{"formula": "HfZrSi", "sg": "Ima2", "xc": "PET-OMat-S (machine-learned potential)", "ΔHf [eV atom⁻¹]": -0.76}
{"formula": "orthorhombic Zn4AlGa3O10", "sg": "No. 42", "xc": "r2SCAN", "ΔHf [eV atom⁻¹]": -1.84}
{"formula": "cubic TiVW2", "sg": "No. 216", "xc": "HSE06", "ΔHf [eV atom⁻¹]": 0.01}
{"formula": "hexagonal ZrPtAl", "sg": "No. 189", "xc": "rSCAN", "remark": "doubtful: it relaxed to a cell whose proportions differ from the given one's by over 8%", "ΔHf [eV atom⁻¹]": -1.15}
{"formula": "rhombohedral Na2LiAu3C6", "sg": "No. 155", "xc": "LDA", "ΔHf [eV atom⁻¹]": 0.54}
{"formula": "hexagonal La2Zn2I", "sg": "No. 187", "xc": "PBEsol", "ΔHf [eV atom⁻¹]": -0.75}
{"formula": "trigonal GaGe2SbSe5", "sg": "No. 156", "xc": "HSE06", "remark": "doubtful: it includes the strain energy of another functional's geometry", "ΔHf [eV atom⁻¹]": -0.25}
{"formula": "rhombohedral InGa3Sb2As2", "sg": "No. 160", "xc": "r2SCAN", "ΔHf [eV atom⁻¹]": -0.31}
{"formula": "orthorhombic Ta5Ru", "sg": "No. 65", "xc": "PET-OMat-S (machine-learned potential)", "ΔHf [eV atom⁻¹]": -0.18}
{"formula": "trigonal Ga2AlPAs2", "sg": "No. 156", "xc": "WC", "remark": "doubtful: it includes the strain energy of another functional's geometry", "ΔHf [eV atom⁻¹]": -0.39}
{"formula": "Cd4Hg2Se4TeS", "sg": "Cm", "xc": "PBEsol", "ΔHf [eV atom⁻¹]": -0.42}
{"formula": "Zr3TiZn2N2", "sg": "Pm", "xc": "r2SCAN", "ΔHf [eV atom⁻¹]": -1.09}
{"formula": "cubic MnCo2Sn", "sg": "No. 225", "xc": "PET-OMat-S (machine-learned potential)", "ΔHf [eV atom⁻¹]": -0.12, "measured": "formation enthalpy = -62.41 kJ/mol (powder, 298 K, high-temperature direct synthesis calorimetry)"}
{"formula": "orthorhombic Gd2Ni2Si5Ge", "sg": "No. 38", "xc": "PBEsol", "ΔHf [eV atom⁻¹]": -0.71}
{"formula": "tetragonal Hf2ZrInC", "sg": "No. 123", "xc": "SG4", "ΔHf [eV atom⁻¹]": -0.57}
{"formula": "rhombohedral In4Al3N6As", "sg": "No. 160", "xc": "PBEsol", "ΔHf [eV atom⁻¹]": -0.35}
{"formula": "orthorhombic Ga3Al2As4Sb", "sg": "No. 44", "xc": "PET-OMat-S (machine-learned potential)", "ΔHf [eV atom⁻¹]": -0.32}
{"formula": "monoclinic InGaB3As5", "sg": "No. 8", "xc": "r²SCAN+SOC", "remark": "doubtful: it includes the strain energy of another functional's geometry", "ΔHf [eV atom⁻¹]": -0.02}
{"formula": "LaPdGaSi", "sg": "R3m", "xc": "PBEsol", "ΔHf [eV atom⁻¹]": -0.84}
{"formula": "orthorhombic SrCaRh4Sn4", "sg": "No. 65", "xc": "rev-vdW-DF2", "ΔHf [eV atom⁻¹]": -0.33}
{"formula": "Nb3Pd", "sg": "Cmmm", "xc": "PBEsol", "ΔHf [eV atom⁻¹]": -0.18}
{"formula": "orthorhombic Cs2Li4PSb", "sg": "No. 25", "xc": "PBEsol+D4", "ΔHf [eV atom⁻¹]": -0.54}
{"formula": "orthorhombic HfTi2CuAu2Al3", "sg": "No. 38", "xc": "SevenNet-0 (machine-learned potential)", "ΔHf [eV atom⁻¹]": -0.51}
{"formula": "hexagonal TiCuIn", "sg": "No. 194", "xc": "r2SCAN", "ΔHf [eV atom⁻¹]": -0.15}
{"formula": "tetragonal Co4Ni4AsP3", "sg": "No. 107", "xc": "r²SCAN+rVV10", "ΔHf [eV atom⁻¹]": -0.41}
{"formula": "trigonal Al3AsSb2", "sg": "No. 156", "xc": "MS0", "ΔHf [eV atom⁻¹]": -0.35}
{"formula": "Rb4K4SeS3", "sg": "Pm", "xc": "r²SCAN+D3(BJ)-ATM", "ΔHf [eV atom⁻¹]": -1.32}
{"formula": "hexagonal TiNiAl", "sg": "No. 194", "xc": "MACE-MPA-0 (machine-learned potential)", "ΔHf [eV atom⁻¹]": -0.52}
{"formula": "NaCuSe", "sg": "P-6m2", "xc": "r2SCAN", "ΔHf [eV atom⁻¹]": -0.73}
{"formula": "trigonal SrBaNI", "sg": "No. 164", "xc": "vdW-DF-cx", "ΔHf [eV atom⁻¹]": -1.64}
{"formula": "tetragonal AgScGeS4", "sg": "No. 82", "xc": "AM05", "ΔHf [eV atom⁻¹]": -0.71}
{"formula": "triclinic KBiIn2I5Cl", "sg": "No. 1", "xc": "LDA", "remark": "doubtful: it includes the strain energy of another functional's geometry", "ΔHf [eV atom⁻¹]": -0.92}